Computed values

When KLiAgSbSeS3 (P1, triclinic) is calculated with r2SCAN+rVV10, the atomic volume is 24.8 Å³/atom.

When Cs2Ba2Te3 (R-3m, rhombohedral) is calculated with r2SCAN+rVV10, the atomic volume is 47.1 Å³/atom.

When Cu2MoO4 (I41/amd) is calculated with r2SCANh, the atomic volume is 14.6 Å³/atom.

We ran r2SCAN+U on NaNi2Al2Ge2SbO12 (P-1, triclinic) and found that its atomic volume is 12.1 Å³/atom.

We ran r2SCAN+rVV10 on LaO (Cmcm, orthorhombic) and found that its atomic volume is 17.0 Å³/atom.

We ran r2SCAN+rVV10 on ZnGaIO6 (P321, trigonal) and found that its atomic volume is 10.7 Å³/atom.

When Ni7Si2 (P-31m, trigonal) is calculated with r2SCAN, the atomic volume is 10.4 Å³/atom.

When V2ReN3 (P-6m2, hexagonal) is calculated with r2SCAN, the atomic volume is 9.0 Å³/atom.

We ran r2SCAN+rVV10 on Zr4PbC3Bi (P3m1, trigonal) and found that its atomic volume is 18.2 Å³/atom.

When Cs4RbBiNbO3 (Cmc21) is calculated with r2SCAN+rVV10, the atomic volume is 39.0 Å³/atom.

We ran r2SCAN on LiMg2InS4 (P4/mmm, tetragonal) and found that its atomic volume is 18.0 Å³/atom.

When KCdAs (P4/nmm, tetragonal) is calculated with r2SCAN, the atomic volume is 27.6 Å³/atom.

When Nb16Co15Ge16 (Pmm2) is calculated with r2SCAN, the atomic volume is 15.4 Å³/atom.

We ran r2SCAN on RaSiSe3 (Pnma, orthorhombic) and found that its atomic volume is 29.6 Å³/atom.

We ran r2SCAN+rVV10 on Ba2MnCu2 (P3m1, trigonal) and found that its atomic volume is 30.4 Å³/atom.

When Fr3SbTe3 (Pnma, orthorhombic) is calculated with r2SCAN+D4, the atomic volume is 52.8 Å³/atom.

We ran r2SCAN on PbBi2S4 (R-3m) and found that its atomic volume is 27.1 Å³/atom. Experimentally, PbBi2S4 (Pnma) has a volume of 25.03 Å³/atom (diffraction).

When Sb4Se3S3 (P21/m) is calculated with r2SCAN+rVV10, the atomic volume is 26.4 Å³/atom.

When NaBC (P-6m2, hexagonal) is calculated with r2SCAN, the atomic volume is 9.5 Å³/atom.

We ran r2SCAN+rVV10 on AgWS2I (P2/c, monoclinic) and found that its atomic volume is 23.9 Å³/atom.

When Sr4CuO6 (C2/c, monoclinic) is calculated with r2SCAN, the atomic volume is 14.5 Å³/atom.

We ran HSE06 on TiSi3O8 (P2, monoclinic) and found that its atomic volume is 14.4 Å³/atom.

We ran r2SCAN on Y2CoSe (Cmcm, orthorhombic) and found that its atomic volume is 22.8 Å³/atom.

When krautite (MnHAsO4·H2O) is calculated with r2SCAN+U+rVV10, the atomic volume is 10.5 Å³/atom.

We ran HSE06 on ZnSn3O7 (P2/m, monoclinic) and found that its atomic volume is 12.6 Å³/atom.

When TlGa(SO4)2F2 (P21/c) is calculated with r2SCAN+rVV10, the atomic volume is 12.6 Å³/atom.

We ran r2SCAN+rVV10 on KLiPt3Zn2Ga3 (P4/nmm, tetragonal) and found that its atomic volume is 17.9 Å³/atom.

We ran r2SCAN on Re4OsN (P-6m2, hexagonal) and found that its atomic volume is 12.9 Å³/atom.

We ran r2SCAN on CeTe (Fm-3m, cubic) and found that its atomic volume is 33.5 Å³/atom. When CeTe (Fm-3m) is measured, the volume is 31.95 Å³/atom (diffraction).

We ran r2SCAN on Ni24Ru3OsZn4 (P4/mmm, tetragonal) and found that its atomic volume is 11.3 Å³/atom.

We ran r2SCAN on Fe2Ga (P-3m1, trigonal) and found that its atomic volume is 12.4 Å³/atom.

We ran r2SCAN on Be2SbI (I-42d, tetragonal) and found that its atomic volume is 24.2 Å³/atom.